Experimentally, Cs3Sb2Cl9 (orthorhombic beta phase, Pnma) has an optical gap of 2.86 eV (UV-vis absorption).
Q: What does DFT-PBE give for trigonal caesium antimony chloride [#150]?
A: The computed smallest valence-to-conduction band separation at the same k-point is 2.54 eV.